Calculated properties

According to DFT (PBEsol), monoclinic CaBaSi4 (#10) (-1% uniaxial strain along [010]) has a density of states within about 0.2 eV of the Fermi level of 0.192 states/eV per atom.
According to DFT (r2SCAN), monoclinic GeSi5 (#10) (at 3 GPa) has a volume of 20 Å³/atom.
At the DFT (PBE) level, HfZrMnSi4 (Cmcm) shows a formation energy of -0.6 eV/atom.
According to MACE-MPA-0+D3(BJ) (machine-learned potential), marcasite-type OsAs2 has a bulk modulus of 218 GPa.
At the AM05 level, B82 InNi2 shows a volume of 13 Å³/atom. In experiments on InNi2 (P63/mmc), the volume is 12.97 Å³/atom (diffraction).
According to DFT (PBE), In4As3P (P-43m) has a volume of 29 Å³/atom.
At the DFT (LDA) level, monoclinic InSc3YN5 (#8) (+2.4% uniaxial strain along [010]) shows a longest distance from In to its first shell of neighbours of 2.389 Å and a mean transverse strain of -0.506 %.
According to DFT (PBE), orthorhombic Mo5WC6 (#38) (-1.5% uniaxial strain along [001]) has a density of states within about 0.4 eV of the Fermi level of 0.209 states/eV per atom.
According to DFT (LDA), Ru7Ag3 (P-6m2) has a volume of 14 Å³/atom.
According to DFT (PBEsol), orthorhombic GeSi3O8 (#65) (+1.6% biaxial strain in the (001) plane, other dimensions held) has a lowest optical phonon at the zone centre (negative if imaginary) of 210.3 cm⁻¹, a mean electronic relative permittivity of 3.724 and a long-wavelength refractive index (mean over directions) of 1.930.
According to DFT (r2SCAN), rhombohedral ZrTiCN (#160) has a formation energy of -1.5 eV/atom.
At the DFT (PBEsol) level, tetragonal ScInN2 (#115) shows a volume of 15 Å³/atom.
According to CHGNet 0.3.0 (machine-learned potential), monoclinic Cu2GeS3 (Cc) (+2% biaxial strain in the (001) plane, other dimensions held) has an energy relative to the unstrained cell of 6.695 meV/atom and a mean in-plane stress, positive in tension of 2.649 GPa.
At the DFT (PBEsol) level, orthorhombic NbLaPb2O6 (#25) (-3% uniaxial strain along [001], other dimensions held) shows a mean distance to the nearest neighbour of 2.075 Å, a shortest distance from Pb to its first shell of neighbours of 2.298 Å and a longest distance from Pb to its first shell of neighbours of 2.782 Å.
According to DFT (PBE), hexagonal TiZrGe2 (#187) has a density of 6.175 g/cm³, a mean distance to the nearest neighbour of 2.651 Å, a lattice constant a of 3.965 Å, a lattice constant c of 5.617 Å and a mean distance from the Ge site to its first shell of neighbours of 2.616 Å.
According to DFT (LDA), zinc-blende CrSb has a magnetic moment of 1.5 μB/atom.